Calculated properties

## ordered Ta0.75Nb0.25Ru in I4/mmm
revTPSS results
density of electronic states g(E) within roughly 0.2 eV on either side of the Fermi level: 0.817 states/eV per atom

## AlGaV2O8 in P-1
M05-2X results
calculated E_gap: 6.65 eV

## orthorhombic MoO3, +0.8% (100) biaxial strain
rev-vdW-DF2 results
calculated E_gap: 1.87 eV
experiment: unstrained MoO3 (orthorhombic layered, Pnma): band gap = 3.0 eV

## Cr4Mg2CAs in P-3m1
AM05 results
calculated E_gap: 0.00 eV

## TiO2(H)
DFT-PBEsol results
volume per atom: 12.7 Å³ per atom
experiment: TiO2 (P42/mnm): volume = 10.39 Å³/atom (300 K, diffraction)

## Ga6N3P2As in Pmm2
vdW-DF-C09 results
calculated E_gap: 0.00 eV

## ordered Hf0.5Ti0.5Cr2 in Pmma, -3% [100] uniaxial strain
DFT (r2SCAN) results
density of electronic states g(E) within roughly 0.4 eV on either side of the Fermi level: 0.629 states/eV per atom
strain energy per atom: 8.141 meV/atom
longitudinal stress in uniaxial tension (+) or compression (−): -6.010 GPa

## Co3Al2Si in P-3m1
DFT-PBEsol results
density ρ: 6.556 g/cc
mean nearest-neighbour (NN) spacing: 2.401 Å
lattice parameter a: 3.951 Å
c-axis length: 4.851 Å
average Al-site bond length (14 nearest neighbors): 2.583 Å

## SrCd2Bi2 in P-3m1
DFT-PBEsol results
remark: without LO-TO splitting
highest phonon wavenumber at q = 0 (without LO–TO splitting): 118 cm-1

## MgCdHg2S4 in P3m1
DFT-PBEsol results
heat of formation: -0.59 eV per atom

## C4H10NO5Re in Pca21, under 1 GPa
MACE-MPA-0+D3(BJ) (machine-learned potential) results
volume per atom: 9.4 Å³ per atom
experiment: C4H10NO5Re (Pca21) at ambient pressure: volume = 9.40 Å³/atom (100 K, diffraction)

## SrEu3Mg4 in P4/mmm
HISS results
density of electronic states g(E) within roughly 0.2 eV on either side of the Fermi level: 0.727 states/eV per atom
spin polarization near the Fermi level: -1.98 %
largest atomic spin magnetic moment: 7.154 μB

## Ga5Al3Te3Se5 in P3m1, under 2 GPa
GLLB-SC results
directionally averaged hole effective mass (harmonic mean): 0.306 m_0

## ScCu2TaO6 in R3
DFT-PBEsol results
remark: doubtful; without LO-TO splitting
highest phonon wavenumber at q = 0 (without LO–TO splitting): 746 cm-1

## MgPd2O3 in C2/m
DFT-PBEsol results
heat of formation: -1.09 eV per atom

## Ti3Al3CN5 in P3m1
MACE-MPA-0 (machine-learned potential) results
Voigt–Reuss–Hill shear modulus: 137.0 GPa
polycrystalline Young's modulus (Hill): 342.7 GPa
elastic modulus C11: 416.8 GPa
elastic modulus C12: 136.5 GPa
elastic modulus C13: 116.5 GPa
elastic modulus C33: 496.9 GPa

## MgZnPb in P63/mmc
DFT-PBEsol results
calculated E_gap: 0.00 eV

## Fe3PtNi4 in Pmmm, -0.5% [100] uniaxial strain
DFT-PBEsol results
lattice parameter a: 2.542 Å
cell length b: 5.037 Å
c-axis length: 7.126 Å
density ρ: 10.87 g/cc
mean nearest-neighbour (NN) spacing: 2.486 Å
shortest Ni nearest-neighbour distance: 2.473 Å

## ordered In2.5Ga0.5Te4 in I-4
DFT (LDA) results
density of electronic states g(E) within roughly 0.4 eV on either side of the Fermi level: 0.312 states/eV per atom

## BeZn3Te4 in I-42m
DFT-PBEsol results
volume per atom: 26.4 Å³ per atom

## SbGa3N2P2 in P3m1
hybrid DFT (HSE06) results
remark: doubtful: it includes the strain energy of another functional's geometry
heat of formation: 0.04 eV per atom

## Hf4SnS9Se in P3m1
HSE06+D3 results
volume per atom: 23.2 Å³ per atom

## C18H8N4O2 in C2/m, at 2 GPa
r2SCAN+D3(BJ) results
calculated direct band gap: 1.622 eV

## NiMo5Ir2 in P-4m2
SevenNet-l3i5 (machine-learned potential) results
lowest optical phonon frequency at Γ (imaginary shown as negative): -30.33 cm-1

## SrGeF6 in Fm-3m
PBEsol+D3(BJ)-ATM results
remark: without LO-TO splitting
highest phonon wavenumber at q = 0 (without LO–TO splitting): 642 cm-1

## LaNiNb2O7F in P4/mmm
MACE-MPA-0 (machine-learned potential) results
volume per atom: 14.9 Å³ per atom

## Sr3In4O9 in R32
hybrid DFT (HSE06) results
calculated direct band gap: 3.023 eV

## Au3Ga3Se4Te2, 2D form
PBEsol+D3(BJ) results
remark: doubtful
work function: 5.14 eV

## YGeTaO6 in P312, -3% (0001) biaxial strain
DFT (r2SCAN) results
remark: doubtful
CBM effective mass: 0.79 m_0

## La4Co2Cu in R-3m
DFT-PBEsol results
density of electronic states g(E) within roughly 0.2 eV on either side of the Fermi level: 0.810 states/eV per atom

## Y9In3O2 in P-3m1, +5.4% shear strain between [11-20] and [1-100]
DFT (r2SCAN) results
density of electronic states g(E) within roughly 0.4 eV on either side of the Fermi level: 0.790 states/eV per atom
strain energy per atom: 8.998 meV/atom
τ: 2.254 GPa

## Zr2Al3 in Fdd2, -2% (001) biaxial strain
MS-B86bl results
volume per atom: 18.3 Å³ per atom